DFT results

hexagonal Pd2Ge by PBE => lattice constant a 6.762 Å, lattice constant c 3.506 Å [measured: a = 6.673, c = 3.386 Å (Fe2P type)]
HgCl (I4/mmm) by PBEsol => lattice constant a 4.452 Å, lattice constant c 10.931 Å [measured: a = 4.478, c = 10.91 Å (calomel, 299 K, X-ray diffraction)]
cubic RbBH4 (F-43m) by vdW-DF3-opt2 => lattice constant a 6.847 Å
B2 IrAl (Pm-3m) by vdW-DF3-opt2 => lattice constant a 3.001 Å [measured: a = 2.983 Å (powder)]
BaFeF4 (Cmc21) by r²SCAN0 => lattice constant a 4.260 Å, lattice constant b 14.843 Å, lattice constant c 5.713 Å [measured: a = 4.24 Å (on the paper's own axes)]
trippkeite (CuAs2O4) by r2SCAN => lattice constant a 8.690 Å, lattice constant c 5.546 Å [measured: a = 8.57 Å (trippkeite, X-ray powder diffraction)]
γ-CsPbI3 (Pnma) by r2SCAN => lattice constant a 9.065 Å, lattice constant b 12.570 Å, lattice constant c 8.571 Å [measured: a = 10.45, b = 4.796, c = 17.76 Å (single crystal, 295 K, single-crystal X-ray diffraction, on the paper's own axes)]
CdI2-type TiCl2 (P-3m1) by optB86b-vdW => lattice constant a 3.310 Å, lattice constant c 6.203 Å [measured: a = 3.561, c = 5.875 Å]
L21 Cu2MnAl by HSE06+D3 => lattice constant a 5.897 Å [measured: a = 5.912 Å (cubic)]
spinel Er2CdS4 by HSE06 => lattice constant a 11.169 Å [measured: a = 11.135 Å (spinel)]
paraelectric SbSI (Pnma) by vdW-DF2 => lattice constant a 9.111 Å, lattice constant b 4.275 Å, lattice constant c 10.815 Å [measured: a = 8.533, b = 4.104, c = 10.142 Å (powder, 300 K, synchrotron XRD, on the paper's own axes)]
Fe2As (P4/nmm) by PBE => lattice constant a 3.626 Å, lattice constant c 5.846 Å [measured: a = 3.634, c = 5.985 Å (Cu2Sb type)]
AlB2-type TaB2 (P6/mmm) by PBE => lattice constant a 3.100 Å [measured: a = 3.088 Å (AlB2 type, X-ray diffraction)]
Li2ZnSnSe4 (Pc) by optB88-vdW => lattice constant a 6.776 Å, lattice constant b 7.105 Å, lattice constant c 10.753 Å, cell angle β 129.01 degrees [measured: a = 6.685, b = 7.03 Å (single crystal, 296 K, single-crystal X-ray diffraction, on the paper's own axes)]
skutterudite LaRu4Sb12 by B3LYP => lattice constant a 9.446 Å [measured: a = 9.274 Å (filled skutterudite, Sb flux grown)]
Ca4PrO(BO3)3 (Cm) by HSEsol => lattice constant a 8.084 Å, lattice constant b 15.878 Å, lattice constant c 3.587 Å, cell angle β 101.40 degrees [measured: a = 8.135, b = 16.067, c = 3.602 Å (295 K, powder XRD, on the paper's own axes)]
orthorhombic Fe7C3 (Pnma) by OFR2 => lattice constant a 4.495 Å, lattice constant b 6.803 Å, lattice constant c 11.662 Å [measured: a = 4.537, b = 6.892, c = 11.913 Å (diffraction, on the paper's own axes)]
Mn2Al3Si3O11(OH)3 (P21/m) by BEEF-vdW => lattice constant a 8.765 Å, lattice constant b 5.827 Å, lattice constant c 9.820 Å, cell angle β 109.28 degrees
alpha-K2Hg3Sn2S8 by PBE0 => lattice constant a 19.882 Å, lattice constant b 9.970 Å, lattice constant c 8.798 Å [measured: a = 19.563, b = 9.853, c = 8.467 Å (293 K, diffraction, on the paper's own axes)]
CaI2 (P-3m1) by HSEsol => lattice constant a 4.462 Å, lattice constant c 7.151 Å [measured: a = 4.502 Å (CdI2 type)]
K2CuNbS4 (Fddd) by revPBE+D3 => lattice constant a 5.510 Å, lattice constant b 12.766 Å, lattice constant c 22.584 Å [measured: a = 5.585, b = 13.132, c = 23.126 Å (diffraction, on the paper's own axes)]
Ta4AlC3 (P63/mmc) by HSE06 => lattice constant a 3.119 Å, lattice constant c 24.118 Å [measured: a = 3.112, c = 24.111 Å (293 K, diffraction)]
CsCl-type RhAl by r²SCAN+D3 => lattice constant a 2.963 Å [measured: a = 2.98 Å (CsCl type)]
tetragonal AgInSe2 by optB86b-vdW => lattice constant a 6.149 Å, lattice constant c 11.909 Å [measured: a = 6.09, c = 11.67 Å (chalcopyrite)]
hexagonal Na3Sb (P63/mmc) by r2SCAN => lattice constant a 5.321 Å, lattice constant c 9.465 Å [measured: a = 5.355, c = 9.496 Å (Na3As type)]
Heusler Ni2VGa by BEEF-vdW => lattice constant a 5.830 Å [measured: a = 5.806 Å (diffraction)]
NaCl-type NaI by r²SCAN0 => lattice constant a 6.454 Å [measured: a = 6.46 Å (300 K)]
ScSI (Pmmn) by HSE06 => lattice constant a 3.915 Å, lattice constant b 5.076 Å, lattice constant c 9.911 Å
cubic BAs (F-43m) by AM05 => lattice constant a 4.765 Å [measured: a = 4.776 Å (zincblende, 298 K)]
Ru3Sn7 (Im-3m) by revPBE+D3 => lattice constant a 9.324 Å [measured: a = 9.351 Å (Ir3Sn7 type (D8f))]
Na2In2GeS6 (Cc) by r²SCAN+rVV10 => lattice constant a 12.164 Å, lattice constant b 7.771 Å, lattice constant c 12.294 Å, cell angle β 109.05 degrees [measured: a = 12.165, b = 7.821, c = 12.236 Å (single crystal, 293 K, single-crystal X-ray diffraction, on the paper's own axes)]
skutterudite CeFe4P12 by MS2 => lattice constant a 7.746 Å [measured: a = 7.792 Å (filled skutterudite, X-ray diffraction)]